How well do first-principles methods describe In2(N2H6)F8·2H2O (P-1)?

### Volume
| source | value | notes |
|---|---|---|
| r2SCAN+rVV10 | 9.18 Å³/atom | calculated |
| experiment | 9.39 Å³/atom | diffraction |